crystal  space group  case  theory  remark  calculated band gap [eV]  measured
phenacite-type Ge3N4  -  input structure in space group P63/m  HSE06@PBE  -  3.61  -
NaLaTi2O6  Imm2  -  LAK  -  2.66  -
hexagonal-diamond Ge  -  +3% [1-100]/[0001] shear strain  HSE06  doubtful: the step to a band edge, which was taken from another method's bands, may not hold here  0.00  -
PtS  P42/mmc  +1.5% biaxial strain in the (001) plane  PBE0@PBE  -  2.39  unstrained PtS (tetragonal, B17, P42/mmc): optical gap = 0.8 eV (polycrystal)
wurtzite AlN  P63mc  -  GW (G₀W₀@PBEsol)  -  5.85  band gap = 6.2 eV (adamantine, 300 K)
matlockite-type BrFPb  -  -  HSE06@PBE  -  3.43  -
rhombohedral AlGaO3  No. 167  -  RPBE  -  2.67  AlGaO3 (alloy, R-3c): band gap = 6.45 eV (film, XPS energy-loss onset)
trigonal Al4N3Sb  No. 156  pressure: 2 GPa  r²SCAN  -  0.00  -
monoclinic GeHfO8Sn2  No. 10  -  PBE  -  1.24  -
trigonal ordered In0.5Ga0.5P0.25Sb0.75  No. 156  -  PBE  -  0.00  -
Heusler Co2FeGe  Fm-3m  -  WC  -  0.00  -
EuGe2  P-3m1  -  PBEsol  -  0.00  -
trigonal Li13Sn5  No. 164  uniaxial [1-100] strain of +0.8%  PBE  -  0.00  -
Te2V  -  two-dimensional structure, uniaxially strained in-plane by +2.25%, normal to a shortest lattice vector  LDA  -  0.00  -
monoclinic O5TiW  No. 6  using the SnWO5 cell parameters  SCAN  -  0.55  -
B2 AlRu  -  -  LDA+SOC  -  0.00  band gap = 0 eV (metallic, no gap)
orthorhombic AsIPbSr  No. 25  -  PBE  doubtful: the gap is so narrow that the bands may be crossed or inverted  0.10  -
trigonal ordered Sc0.5Al0.5N  No. 156  -  HSEsol  -  4.50  -
orthorhombic MoNbO5  No. 38  (001) plane strained biaxially by -2.25%, remaining dimensions unchanged  PBE  -  0.00  -
hexagonal ordered Mo0.5W0.5S2  No. 187  -  PBE0@PBE  -  1.95  Mo0.5W0.5S2 (alloy, P63/mmc): band gap = 1.4 eV (photoluminescence at ambient conditions)
AlSb  F-43m  +0.8% uniaxial strain along [110]  GW (G₀W₀@PBEsol)  -  1.63  unstrained AlSb (F-43m): band gap = 1.63 eV (300 K, bulk)
trigonal MnS5Zn4  No. 156  +3% [0001]/[1-100] shear strain  PBE  -  0.37  -
MgCdZn2O4  P3m1  -  HSE06  -  1.88  -
cubic Sn3Y  No. 225  -  WC  -  0.00  -